Calculated properties

formula, space group, system, method, remark, result, experiment
GeSi2O6, C222, (001)-plane biaxial strain: +0.75%, rigid-ion Morse (force field), -, strain energy 0.682 meV atom⁻¹; half-trace of the in-plane stress tensor (compression negative) 0.973 GPa, -
In3GaTeSe3, Cm, uniaxial [001] strain of -1%, optB86b-vdW, -, calculated direct band gap 0.292 eV, -
Sr2HfSnO6, C2/m, "(001) biaxial strain, ε∥ = +2%, ε⊥ = 0", HSE06@PBE, -, calculated band gap 5.15 eV, -
CdZn3Sn2O8, Imm2, -, MACE-MPA-0 (machine-learned potential), without LO-TO splitting, highest-frequency Γ mode without LO–TO splitting 641 cm-1, -
spinel Y2CdS4, -, pressurized to 1.5 GPa, PBE0@PBE, -, calculated direct band gap 2.817 eV, -
YI (yttrium monoiodide), P-3m1, -, vdW-DF-cx, -, bulk elastic modulus 28 GPa, -
WMoN2, Pmc2_1, (100)-plane biaxial strain: -1.5%, SevenNet-l3i5 (machine-learned potential), -, strain energy 8.446 meV atom⁻¹; half-trace of the in-plane stress tensor (compression negative) -8.534 GPa, -
Pb2CGe, P6_3mc, -, DFT-PBE, -, density ρ 8.056 g/cm3; ⟨dNN⟩ 2.455 Å; a-axis lattice constant 4.102 Å; lattice parameter c 14.12 Å; average first-shell bond length around the Pb site 2.424 Å, -
AlN, F-43m, -, PBE+D3, -, formation enthalpy -1.47 eV/atom, AlN (P63mc): formation enthalpy = -1.66 eV/atom (298 K)
Na6PBi, R-3m, +1.2% biaxial strain in the (0001) plane, PBE+D3(BJ), -, strain energy 1.337 meV atom⁻¹; half-trace of the in-plane stress tensor (compression negative) 0.745 GPa, -
HfZr2V2N5, R-3m, "(11-20) biaxial strain, ε∥ = +4.5%, ε⊥ = 0", PET-MAD-S 1.6 (machine-learned potential), -, strain energy 72.80 meV atom⁻¹; half-trace of the in-plane stress tensor (compression negative) 21.83 GPa, -
PtCu6Al, R-3m, -, DFT (LDA), -, V/N 11.9 Å³ per atom, -
Ga2AlP3, I-4m2, keeping the Ga2AlAs3 lattice, DFT-PBEsol, -, ⟨dNN⟩ 2.454 Å; mean distance between the phosphorus site and the 4 closest atoms 2.455 Å, -
InAl2N3, P3m1, uniaxial [1-100] strain of -3%, PET-MAD-S 1.6+D3(BJ) (machine-learned potential), -, strain energy 8.541 meV atom⁻¹; uniaxial normal stress (compression negative) -7.479 GPa, -
ZrAl2 (zirconium dialuminide), Fd-3m, -, DFT-PBE, -, V/N 17.8 Å³ per atom, -
KAsO2, R-3m, -, MACE-MPA-0 (machine-learned potential), without LO-TO splitting, highest-frequency Γ mode without LO–TO splitting 367 cm-1, -
WTaTe4, -, "2D slab, +1.5% in-plane biaxial strain", DFT (LDA), -, "near-Fermi-level density of states (DOS, window half-width ≈ 0.2 eV) 0.323 states/eV per atom; mean normal membrane stress (tension positive) 1.831 N/m", -
CaFe2P2, I4/mmm, -, DFT-PBE, -, V/N 14.6 Å³ per atom, volume = 14.84 Å³/atom (diffraction)
MoWTe4, C2/m, +2.4% uniaxial strain along [010], DFT (LDA), doubtful, electron effective mass 0.53 m_e, -
VMo2TaC4, R3m, -4.5% biaxial strain in the (10-10) plane, revPBE, -, "near-Fermi-level density of states (DOS, window half-width ≈ 0.2 eV) 0.486 states/eV per atom", -
TiVSi, R3m, -, rev-vdW-DF2, doubtful: it includes the strain energy of another functional's geometry, formation enthalpy -0.07 eV/atom, -
TiZn, R-3m, -, PW91, -, calculated band gap 0.00 eV, -
WMoS2Se2, -, "2D slab, +0.75% in-plane biaxial strain", optB86b-vdW, -, calculated direct band gap 1.436 eV, -
K4ZnP2, R-3m, +0.5% biaxial strain in the (0001) plane, HSE06@PBE, -, calculated band gap 1.66 eV, -